Calculated properties

Calculations on MgZn2O3 (space group P63mc) with MACE-MPA-0 (machine-learned potential) yield an arithmetic mean of the Voigt and Reuss shear moduli of 42.32 GPa, a Hill Young's modulus E_H of 114.3 GPa, an elastic constant C11 of 192.8 GPa, an elastic constant C12 of 108.5 GPa, an elastic constant C13 of 91.05 GPa and an elastic constant C33 of 184.2 GPa.
Calculations on InGa₂AlS₆ (space group No. 146) with MACE-MPA-0 (machine-learned potential) yield an arithmetic mean of the Voigt and Reuss shear moduli of 22.40 GPa, a Hill Young's modulus E_H of 61.61 GPa, an elastic constant C11 of 131.5 GPa, an elastic constant C12 of 77.53 GPa, an elastic constant C13 of 47.41 GPa and an elastic constant C33 of 135.7 GPa.
With MACE-MPA-0 (machine-learned potential), we obtain for ZnSiO₃ (space group No. 155) an arithmetic mean of the Voigt and Reuss shear moduli of 77.61 GPa, a Hill Young's modulus E_H of 206.7 GPa, an elastic constant C11 of 314.6 GPa, an elastic constant C12 of 191.8 GPa, an elastic constant C13 of 102.6 GPa and an elastic constant C33 of 417.7 GPa.
Calculations on ordered Mg₀.₇₅Zn₀.₂₅O (space group No. 65) with rigid-ion Morse (force field) yield an arithmetic mean of the Voigt and Reuss shear moduli of 103.6 GPa, a Hill Young's modulus E_H of 259.1 GPa and an energy difference ΔE with respect to the R3̄m phase of 0.45 meV per atom.
Experiment gives InSe (R3m) a C33 of 36 GPa. With optB88-vdW, we obtain for gamma-InSe an arithmetic mean of the Voigt and Reuss shear moduli of 13.81 GPa, a Hill Young's modulus E_H of 35.24 GPa, an elastic constant C11 of 60.61 GPa, an elastic constant C12 of 19.20 GPa, an elastic constant C13 of 13.77 GPa and an elastic constant C33 of 33.12 GPa.
Experimentally, unstrained SbIn (F-43m) has a shear modulus of 22.1 GPa (isotropic average of measured elastic constants) and a Poisson's ratio of 0.298 (isotropic average of measured elastic constants). Experimentally, unstrained SbIn (zincblende, F-43m) has a Young's modulus of 61.9 GPa (isotropic polycrystal average). Calculations on SbIn (space group Pm-3m) (on the lattice of RhIn) with MACE-MPA-0 (machine-learned potential) yield an arithmetic mean of the Voigt and Reuss shear moduli of 112.9 GPa, a Hill Young's modulus E_H of 309.1 GPa, an elastic constant C11 of 500.5 GPa, an elastic constant C12 of 338.4 GPa, an elastic constant C44 of 141.0 GPa and a Poisson's ratio from the Hill-averaged bulk and shear moduli of 0.369.
As measured, NbP (I41md) has a C11 of 350 GPa (tetragonal non-centrosymmetric, single crystal, 77 K, ultrasound pulse-echo) and a C33 of 280 GPa (tetragonal, 1.8 K, ultrasound pulse-echo with density). Calculations on NbP (space group No. 109) with r2SCAN yield an arithmetic mean of the Voigt and Reuss shear moduli of 114.2 GPa, a Hill Young's modulus E_H of 286.5 GPa, an elastic constant C11 of 339.1 GPa, an elastic constant C12 of 147.9 GPa, an elastic constant C13 of 125.7 GPa and an elastic constant C33 of 280.9 GPa.
Calculations on InSbSeTe2 (space group R3m) with PET-OMat-S+D3(BJ) (machine-learned potential) yield an arithmetic mean of the Voigt and Reuss shear moduli of 11.62 GPa, a Hill Young's modulus E_H of 31.33 GPa, an elastic constant C11 of 68.10 GPa, an elastic constant C12 of 34.08 GPa, an elastic constant C13 of 23.86 GPa and an elastic constant C33 of 34.98 GPa.
Experiment gives NiSi (Pnma) a Young's modulus of 132 GPa (average in polycrystalline thin film). Calculations on B20 NiSi with PET-MAD-S 1.6 (machine-learned potential) yield an arithmetic mean of the Voigt and Reuss shear moduli of 17.51 GPa, a Hill Young's modulus E_H of 50.73 GPa, an elastic constant C11 of 176.8 GPa, an elastic constant C12 of 157.2 GPa, an elastic constant C44 of 25.79 GPa and a Poisson's ratio from the Hill-averaged bulk and shear moduli of 0.448.
In the lab, CdS (P63mc) shows a shear modulus of 15 GPa and a Poisson's ratio of 0.364 (isotropic average of measured elastic constants). In the lab, CdS (hexagonal, P63mc) shows a Young's modulus of 42 GPa (polycrystal, 293 K). With PET-OMat-S (machine-learned potential), we obtain for cubic CdS (space group No. 216) an arithmetic mean of the Voigt and Reuss shear moduli of 18.35 GPa, a Hill Young's modulus E_H of 49.40 GPa, an elastic constant C11 of 67.61 GPa, an elastic constant C12 of 46.46 GPa, an elastic constant C44 of 26.53 GPa and a Poisson's ratio from the Hill-averaged bulk and shear moduli of 0.346.
Measurements on MgO (Fm-3m) find a shear modulus of 128 GPa, a Young's modulus of 332 GPa (polycrystal), a C11 of 291 GPa (single crystal), a C12 of 93 GPa (periclase, single crystal, 298 K) and a C44 of 155 GPa. With PET-MAD-S 1.6 (machine-learned potential), we obtain for rock salt MgO an arithmetic mean of the Voigt and Reuss shear moduli of 137.0 GPa, a Hill Young's modulus E_H of 320.9 GPa, an elastic constant C11 of 310.5 GPa, an elastic constant C12 of 88.61 GPa and an elastic constant C44 of 157.8 GPa.
Calculations on Cu₂ZnGeTe₄ (space group No. 121) with r2SCAN yield an arithmetic mean of the Voigt and Reuss shear moduli of 26.05 GPa, a Hill Young's modulus E_H of 67.32 GPa, an elastic constant C11 of 76.51 GPa, an elastic constant C12 of 42.07 GPa, an elastic constant C13 of 43.14 GPa and an elastic constant C33 of 76.05 GPa.
With PET-OMat-S (machine-learned potential), we obtain for WVN₂ (space group No. 156) an arithmetic mean of the Voigt and Reuss shear moduli of 233.3 GPa, a Hill Young's modulus E_H of 573.2 GPa, an elastic constant C11 of 638.0 GPa, an elastic constant C12 of 214.4 GPa, an elastic constant C13 of 171.2 GPa and an elastic constant C33 of 781.9 GPa.
With PET-OMat-S (machine-learned potential), we obtain for TiNiGeSi (space group No. 31) an arithmetic mean of the Voigt and Reuss shear moduli of 47.73 GPa and a Hill Young's modulus E_H of 127.8 GPa.
With PET-OMAD-S (machine-learned potential), we obtain for WMoP₂As₂ (space group No. 8) an arithmetic mean of the Voigt and Reuss shear moduli of 101.5 GPa, a Hill Young's modulus E_H of 253.7 GPa, a Poisson's ratio from the Hill-averaged bulk and shear moduli of 0.250, a polycrystalline longitudinal elastic wave velocity v_l of 5.910 km s⁻¹, a transverse wave speed c_T in a polycrystalline solid of 3.413 km s⁻¹ and a θ_D^el of 451.4 K.
Calculations on CaLaFe₂O₆ (space group No. 225) with MACE-MPA-0 (machine-learned potential) yield an arithmetic mean of the Voigt and Reuss shear moduli of 83.45 GPa, a Hill Young's modulus E_H of 213.2 GPa, an elastic constant C11 of 260.8 GPa, an elastic constant C12 of 109.2 GPa, an elastic constant C44 of 88.98 GPa and a Poisson's ratio from the Hill-averaged bulk and shear moduli of 0.278.
Calculations on ordered GaAs₀.₅Sb₀.₅ (space group No. 115) (lattice fixed to that of In₂AsSb) with PBEsol yield an arithmetic mean of the Voigt and Reuss shear moduli of 25.30 GPa, a Hill Young's modulus E_H of 54.02 GPa, an elastic constant C11 of 56.73 GPa, an elastic constant C12 of -1.22 GPa, an elastic constant C13 of 6.83 GPa and an elastic constant C33 of 49.01 GPa.
Calculations on ordered Sc₀.₅In₀.₅N (space group No. 123) with PBE yield an arithmetic mean of the Voigt and Reuss shear moduli of 111.4 GPa, a Hill Young's modulus E_H of 276.4 GPa, an elastic constant C11 of 354.0 GPa, an elastic constant C12 of 67.03 GPa and an elastic constant C13 of 120.0 GPa.
With PET-OMat-S (machine-learned potential), we obtain for Na₂Cu₂WO₆ (space group No. 12) an arithmetic mean of the Voigt and Reuss shear moduli of 38.93 GPa, a Hill Young's modulus E_H of 97.40 GPa, a Poisson's ratio from the Hill-averaged bulk and shear moduli of 0.251, a polycrystalline longitudinal elastic wave velocity v_l of 4.697 km s⁻¹, a transverse wave speed c_T in a polycrystalline solid of 2.709 km s⁻¹ and a θ_D^el of 381.9 K.
With PET-OMat-S (machine-learned potential), we obtain for NbCo (space group No. 221) an arithmetic mean of the Voigt and Reuss shear moduli of 45.08 GPa, a Hill Young's modulus E_H of 124.7 GPa, an elastic constant C11 of 218.5 GPa, an elastic constant C12 of 156.1 GPa, an elastic constant C44 of 57.66 GPa and a Poisson's ratio from the Hill-averaged bulk and shear moduli of 0.383.
Calculations on epsilon-ZrH₂ (space group No. 139) with PET-OMat-S (machine-learned potential) yield an arithmetic mean of the Voigt and Reuss shear moduli of 23.92 GPa, a Hill Young's modulus E_H of 67.65 GPa, an elastic constant C11 of 217.8 GPa, an elastic constant C12 of 102.8 GPa, an elastic constant C13 of 109.3 GPa and an elastic constant C33 of 138.1 GPa.
Calculations on Ca₃ZrTi₂O₉ (space group No. 123) with rigid-ion Morse (force field) yield an arithmetic mean of the Voigt and Reuss shear moduli of 103.8 GPa, a Hill Young's modulus E_H of 261.0 GPa, an elastic constant C11 of 349.6 GPa, an elastic constant C12 of 89.14 GPa, an elastic constant C13 of 97.08 GPa and an elastic constant C33 of 348.6 GPa.
Calculations on V₇Fe₆ (space group No. 166) with PET-OMat-S (machine-learned potential) yield an arithmetic mean of the Voigt and Reuss shear moduli of 69.70 GPa, a Hill Young's modulus E_H of 183.5 GPa, an elastic constant C11 of 302.5 GPa, an elastic constant C12 of 135.6 GPa, an elastic constant C13 of 110.6 GPa and an elastic constant C33 of 212.6 GPa.
With SevenNet-l3i5 (machine-learned potential), we obtain for PdNi₃Si₄ (space group No. 26) an arithmetic mean of the Voigt and Reuss shear moduli of 44.86 GPa, a Hill Young's modulus E_H of 123.2 GPa, a Poisson's ratio from the Hill-averaged bulk and shear moduli of 0.373, a polycrystalline longitudinal elastic wave velocity v_l of 5.925 km s⁻¹, a transverse wave speed c_T in a polycrystalline solid of 2.663 km s⁻¹ and a θ_D^el of 380.8 K.